Calculated properties

Calculations on Ga3Al3TeSe2S3 in P31m (+1% (0001) biaxial strain) with HSE06+D3(BJ) yield a computed smallest direct gap of 2.192 eV, an energy relative to the unstrained cell of 1.812 meV/atom and a mean in-plane stress, positive in tension of 1.234 GPa.
Calculations on Mg7Se2Te5 in R3m (+3.6% [11-20]/[0001] shear strain) with CAM-B3LYP (remark: doubtful: the k-mesh, or the interpolation on it, may be too coarse) yield a computed smallest direct gap of 7.708 eV.
With LDA, we obtain for Rb2TeBr4I2 in C2/m a computed smallest direct gap of 1.930 eV.
Calculations on GeZr2S3Se3 in P3m1 ((10-10) plane strained biaxially by +1.5%, remaining dimensions unchanged) with r2SCAN (remark: doubtful: the gap is so narrow that the bands may be crossed or inverted) yield a computed smallest direct gap of 0.954 eV.
With HSE06, we obtain for InGa2AlSb4 in P3m1 a computed smallest direct gap of 0.590 eV and a hole mass (harmonic mean over directions) of 0.116 m_e.
Calculations on mercury(II) cyanamide in P21/c (-2.4% [001] uniaxial strain) with rVV10 yield a computed smallest direct gap of 1.751 eV.
With PBE0-1/3, we obtain for In4P3Sb in P3m1 a computed smallest direct gap of 1.191 eV.
With PBEsol, we obtain for lithium aluminum oxide in R-3m (cell parameters taken from LiRhO2) a computed smallest direct gap of 4.213 eV.
With rev-vdW-DF2, we obtain for Ce2N2Se in P-3m1 (-1% (0001) biaxial strain) a computed smallest direct gap of 0.900 eV.
With HSE06, we obtain for MgAl2Se4 in I-42m (+3% biaxial strain in the (001) plane, other dimensions held) a computed smallest direct gap of 2.892 eV, an energy relative to the unstrained cell of 13.92 meV/atom and a mean in-plane stress, positive in tension of 2.740 GPa.
With HSE06, we obtain for Rb4AuBr2Cl in P2/m a computed smallest direct gap of 3.990 eV.
With PBEsol0, we obtain for stannite-type CZGSe a computed smallest direct gap of 1.567 eV. Experiment gives Cu2ZnGeSe4 (I-4) a band gap of 1.38 eV (powder, diffuse reflectance).
With DSH, we obtain for ScSbO4 in Cmmm a computed smallest direct gap of 4.727 eV.
Calculations on Cu2GaScTe4 in I-4 (cell parameters taken from Cu2GaAlTe4) with GW (G₀W₀@r2SCAN) yield a computed smallest direct gap of 1.644 eV.
Calculations on ordered Mg0.75Zn0.25O in Pm-3m (pressurized to 15 GPa) with PBEsol yield a computed smallest direct gap of 4.052 eV.
With HSEsol, we obtain for calcium metaniobate in C2/m a computed smallest direct gap of 5.322 eV, a hole mass (harmonic mean over directions) of 1.358 m_e, a shear modulus (Hill average) of 54.69 GPa, a Young's modulus (Hill average) of 140.4 GPa, a Poisson's ratio (Hill average) of 0.283 and a longitudinal speed of sound in a polycrystal of 6.394 km/s.